Computed values

Calculations on Ba2LaRuO6 in R-3 (-1% uniaxial strain along [0001]) with mBJ (remark: not the ground state) yield a largest spin moment on one atom of 2.113 μB. When unstrained Ba2LaRuO6 (P-1) is measured, the ordered moment is 1.96 μB (powder, for Ru, neutron diffraction).

With rVV10, we obtain for CuSeO3 in P-1 (at 4 GPa) (remark: not the ground state) a largest spin moment on one atom of 0.601 μB. In experiments on CuSeO3 (monoclinic, P21/c) at ambient pressure, the ordered moment is 0.46 μB (for Cu, 1.5 K, neutron diffraction).

Calculations on trigonal MnNiPdO$_{6}$ in P312, #149 with PBEsol+SOC yield a largest spin moment on one atom of 2.678 μB and a largest orbital moment on one atom, in size of 0.020 μB.

Calculations on trigonal VSnS$_{2}$Se$_{2}$ in P$\bar{3}$m1, #164 with HSE06 yield a largest spin moment on one atom of 1.336 μB.

Calculations on rhombohedral CsOsF$_{6}$ in R$\bar{3}$m, #166 (strained +3.6% in shear between [1$\bar{1}$00] and [11$\bar{2}$0]) with r2SCAN yield a largest spin moment on one atom of 1.674 μB, an energy relative to the unstrained cell of 0.754 meV/atom and a shear stress of 0.362 GPa.

With r²SCAN+rVV10, we obtain for Ba2NiN2 in Fmmm a largest spin moment on one atom of 1.084 μB.

With r2SCAN, we obtain for cubic NiZrF$_{6}$ in Fm$\bar{3}$m, #225 ((001)-plane biaxial strain: -0.75%) a largest spin moment on one atom of 1.779 μB, an energy relative to the unstrained cell of 1.419 meV/atom and a mean in-plane stress, positive in tension of -1.938 GPa.

With r2SCAN, we obtain for hexagonal AuCrO$_{2}$ in P6$_{3}$/mmc, #194 (remark: not the ground state) a largest spin moment on one atom of 2.603 μB.

Calculations on monoclinic Al$_{2}$CrN$_{3}$ in C2/m, #12 with PBE0 yield a largest spin moment on one atom of 2.569 μB.

Calculations on monoclinic Sc$_{2}$MnNbO$_{7}$ in Cm, #8 with HLE17 yield a largest spin moment on one atom of 3.763 μB.

Calculations on triclinic InFeCl$_{6}$ in P$\bar{1}$, #2 with r²SCAN+rVV10 (remark: doubtful: the result may have an error that comes from the set-up or the analysis) yield a largest spin moment on one atom of 4.014 μB.

With r²SCAN+rVV10, we obtain for TiNiGe in P-6m2 (on the lattice of TiIrGe) (remark: doubtful) a largest spin moment on one atom of 0.123 μB.

Calculations on BeMn3O6 in R3 with TPSS yield a largest spin moment on one atom of 4.234 μB.

With r2SCAN, we obtain for rhombohedral PbSc$_{2}$RuO$_{6}$ in R3, #146 (biaxially strained by +2% in the (0001) plane, cell otherwise fixed) a largest spin moment on one atom of 1.300 μB, an energy relative to the unstrained cell of 11.46 meV/atom and a mean in-plane stress, positive in tension of 6.963 GPa.

Calculations on MoVTe4 in P-6m2 (-1.5% uniaxial strain along [1-100]) with optB88-vdW yield a largest spin moment on one atom of 0.952 μB.

With HLE17, we obtain for cubic FeWF$_{6}$ in Fm$\bar{3}$m, #225 a largest spin moment on one atom of 3.870 μB.